Calculated properties

ordered Si0.25Ge0.75O2 [P-4] (under biaxial strain of +2.4% in the (001) plane, other dimensions fixed) was studied in hybrid DFT (HSE06) (remark: without LO-TO splitting), where its top zone-centre optical mode equals 1070 cm^-1.
1T-NbTe2 (at 1 GPa) was studied in optB86b-vdW, where its cell volume per atom equals 26 Å^3/atom. When NbTe2 (C2/m) at ambient pressure is measured, the volume is 26.20 Å³/atom (diffraction).